First-principles data

* half-Heusler YPdSb: r2SCAN meta-GGA volume per atom 23.7 Å³ per atom
* ZrNbGe<sub>2</sub> in Immm: DFT (PBEsol) volume per atom 17.5 Å³ per atom
* GeSi3 in Pmm2: r2SCAN meta-GGA volume per atom 20.7 Å³ per atom
* NaLiFe<sub>2</sub>F<sub>6</sub> in Amm2, spin-restricted: vdW-DF-cx volume per atom 10.1 Å³ per atom
* In<sub>4</sub>C<sub>2</sub>Ge in R3m, under 4 GPa pressure: rev-vdW-DF2 volume per atom 19.4 Å³ per atom
* hexagonal MnNiGe in P63/mmc: DFT (PBE) volume per atom 12.7 Å³ per atom
* AlBN<sub>2</sub> in P-6m2: vdW-DF-cx volume per atom 12.7 Å³ per atom
* Ga3AlSb3As in Amm2: DFT-LDA volume per atom 26.8 Å³ per atom
* Cs2SnSiO4 in P-3m1: DFT (PBEsol) volume per atom 16.3 Å³ per atom
* hexagonal yttrium oxide in P-3m1, under 5 GPa pressure: DFT (PBE) volume per atom 13.3 Å³ per atom [measured: Y2O3 (Ia-3) at ambient pressure: volume 14.87 Å³/atom (diffraction)]
* Ba<sub>3</sub>ZrTi<sub>2</sub>O<sub>9</sub> in P4mm, (001) biaxial strain, ε = -2%: rigid-ion Morse (force field) (remark: doubtful) volume per atom 13.2 Å³ per atom
* WTi<sub>3</sub>Si<sub>4</sub> in Pmm2, (010) biaxial strain, ε = +1%: PET-OMAD-S (machine-learned potential) volume per atom 14.7 Å³ per atom
* Fe2CoPt5Ni2 in P4mm, +0.5% biaxial strain in the (100) plane: DFT (PBE) volume per atom 13.7 Å³ per atom
* InSr<sub>2</sub>NbO<sub>6</sub> in P4/mmm: DFT (PBEsol) volume per atom 13.7 Å³ per atom [measured: InSr2NbO6 (P21/c): volume 13.35 Å³/atom (diffraction)]
* Li<sub>2</sub>FCl in P4/mmm: DFT (PBEsol) volume per atom 12.7 Å³ per atom
* Cs2CrCl4 in I4/mmm, +1% biaxial strain in the (001) plane: DFT (PBEsol) volume per atom 30.2 Å³ per atom